Calculated properties

monoclinic Nb$_{5}$Ti$_{3}$Al$_{3}$Li$_{4}$O$_{25}$ (Cm), NSP calculation; r2SCAN; V/N 11.6 Å³ per atom
rock salt ScN (Fm-3m); r2SCANh; V/N 11.3 Å³ per atom [observed: volume 10.94 Å³/atom (diffraction)]
rhombohedral Sr$_{2}$BaAs (R-3m); r2SCAN+rVV10; V/N 49.8 Å³ per atom
orthorhombic AlIn$_{2}$AsP$_{3}$H$_{3}$ (Cmc2$_{1}$); HSEsol; V/N 19.8 Å³ per atom
monoclinic ThBaN$_{4}$ (C2); PBEsol; V/N 15.0 Å³ per atom
hexagonal V$_{3}$Ta$_{2}$Si (P6$_{3}$/mmc); r2SCAN; V/N 14.6 Å³ per atom
orthorhombic GaZnSbTe (Pmc2$_{1}$); r2SCAN; V/N 28.9 Å³ per atom
tetragonal Mg$_{2}$AcSi$_{2}$ (P4/mmm); PBEsol; V/N 22.3 Å³ per atom